compound, symmetry, case, functional, remark, result, measured
rhombohedral Zn3Cd2O5, No. 160, -, PBEsol+D3(BJ), doubtful: it includes the strain energy of another functional's geometry, E_form -1.22 eV atom⁻¹, -
LuAuGe, P63mc, -, AM05, -, atomic volume 19.6 Å³ per atom, volume 19.68 Å³/atom (diffraction)
monoclinic PbSiCl6, No. 5, +1.2% [100] uniaxial strain, PBE+D3(BJ), -, electron effective mass m* 1.70 m_0, -
cubic In4ZnCdO8, No. 216, +1.5% [001] uniaxial strain, PBEsol, -, electron effective mass m* 0.15 m_0, -
orthorhombic Ti2SrCaO6, No. 38, -, PBE, -, calculated smallest direct gap 2.453 eV, -
cubic perovskite NbSrO3, -, -, AM05, -, atomic volume 13.0 Å³ per atom, NbSrO3 (Pnma): volume 13.07 Å³/atom (diffraction)
Ba2La2Ni4O11, Cmmm, -, PBE+U, -, largest on-site spin moment 1.490 μ_B, -
orthorhombic AlCuAgPt, No. 47, +1% (001) biaxial strain, PBE, -, atomic volume 15.0 Å³ per atom, -
orthorhombic ZnSiO3 (zinc metasilicate), No. 44, -1.2% (100) biaxial strain, PBEsol, -, atomic volume 8.6 Å³ per atom, unstrained ZnSiO3 (C2/c): volume 11.05 Å³/atom (diffraction)
15R-zinc monosulfide, -, -, PBEsol, -, atomic volume 19.2 Å³ per atom, "volume 19.85 Å³/atom (15-layer polytype, diffraction)"
monoclinic VLaCa3O6, No. 15, -, PBE+U, -, largest on-site spin moment 1.810 μ_B, -
ThPtSn, F-43m, -, r2SCAN, -, lowest zone-center optical phonon frequency (negative if imaginary) 108.2 1/cm, -